Computed values

## TiAl₃ (space group I4/mmm), Zr substituting for Ti (site 1 of 2), 25% Zr
r2SCAN results
unit-cell parameter a: 3.888 Å
length of lattice vector c: 33.89 Å
mean dopant–neighbour distance over the 12 closest atoms: 2.870 Å
relative change in volume per atom: 2.820 %

## CoNi₃Al₄ (space group Pmmm)
r2SCAN results
remark: doubtful: the cells may be in different spin or electronic states, so their differences needn't come from the stated change
unit-cell parameter a: 2.821 Å

## Cs₂MnSnTe₄ (space group P1̄)
r2SCAN results
unit-cell parameter a: 6.815 Å
unit cell dimension b: 8.445 Å
length of lattice vector c: 13.62 Å

## BiSbSe2Te (space group R3m), Ti substituting for Sb, 14.3% Ti
r2SCAN+D3(BJ) results
unit-cell parameter a: 4.158 Å
length of lattice vector c: 29.60 Å
mean dopant–neighbour distance over the 6 closest atoms: 2.758 Å
relative change in volume per atom: -0.773 %

## La₄RhGa₃ (space group Pmm2)
r2SCAN results
unit-cell parameter a: 4.316 Å
unit cell dimension b: 4.536 Å
length of lattice vector c: 10.92 Å

## Sn2GeSeTe2 (space group P3m1), P substituting for Se (next to 6 Sn), 1 in 6
r2SCAN results
unit-cell parameter a: 4.279 Å
length of lattice vector c: 21.85 Å
mean dopant–neighbour distance over the 6 closest atoms: 2.874 Å
relative change in volume per atom: -2.685 %

## Pb₃SnS₄ (space group Pm), Cu substituting for Sn, 1 in 4
rVV10 results
unit-cell parameter a: 6.009 Å
unit cell dimension b: 4.210 Å
length of lattice vector c: 8.474 Å
mean dopant–neighbour distance over the 6 closest atoms: 2.845 Å
relative change in volume per atom: -1.040 %

## LaAl (space group Cmcm)
r2SCAN results
unit-cell parameter a: 9.483 Å
unit cell dimension b: 7.792 Å
length of lattice vector c: 5.751 Å
calculated density: 5.186 g/cm³
mean nearest-neighbour (NN) spacing: 2.998 Å
average nearest-neighbor distance around Al (CN = 2): 2.753 Å
lab value: density 5.145 g/cm³ (X-ray density)

## Ga₄TeSe₂S (space group P3m1), Cl substituting for S, 1 in 4
r2SCAN+D3(BJ) results
unit-cell parameter a: 3.828 Å
length of lattice vector c: 16.02 Å
mean dopant–neighbour distance over the 3 closest atoms: 2.633 Å
relative change in volume per atom: 1.241 %

## CaCuPtO4 (space group Imma)
r2SCAN results
unit-cell parameter a: 5.979 Å
unit cell dimension b: 6.289 Å
length of lattice vector c: 9.522 Å

## YB₆ (space group Pm3̄m), Er substituting for Y, 1 in 4
PBEsol results
unit-cell parameter a: 4.079 Å
mean dopant–neighbour distance over the 24 closest atoms: 2.996 Å
relative change in volume per atom: 0.243 %

## Ga₄Al₂N₃P₃ (space group R3), C substituting for N, 1 in 6
r2SCAN results
unit-cell parameter a: 5.984 Å
length of lattice vector c: 17.74 Å
mean dopant–neighbour distance over the 4 closest atoms: 2.021 Å
relative change in volume per atom: -0.133 %

## CsTiTe₂ (space group C2/c)
HSE06 results
unit-cell parameter a: 8.423 Å
unit cell dimension b: 13.84 Å
length of lattice vector c: 6.425 Å
calculated density: 4.179 g/cm³
mean nearest-neighbour (NN) spacing: 3.001 Å
conventional-cell β: 112.3 degrees

## monoclinic GaTe (space group C2/m)
r2SCAN+D3(BJ) results
unit-cell parameter a: 17.74 Å
unit cell dimension b: 4.086 Å
length of lattice vector c: 10.60 Å
lab value: a = 17.404, b = 4.077, c = 10.456 Å (on the paper's own axes)

## NbRh (space group Pmma), Co substituting for Rh (site 2 of 2), 1 in 12
r2SCAN results
unit-cell parameter a: 13.62 Å
unit cell dimension b: 2.838 Å
length of lattice vector c: 4.815 Å
relative change in volume per atom: -0.851 %

## Sc₂AlN (space group P6₃/mmc), C substituting for N, 25% C
r2SCAN results
unit-cell parameter a: 3.227 Å
length of lattice vector c: 14.62 Å
mean dopant–neighbour distance over the 6 closest atoms: 2.243 Å
relative change in volume per atom: 2.200 %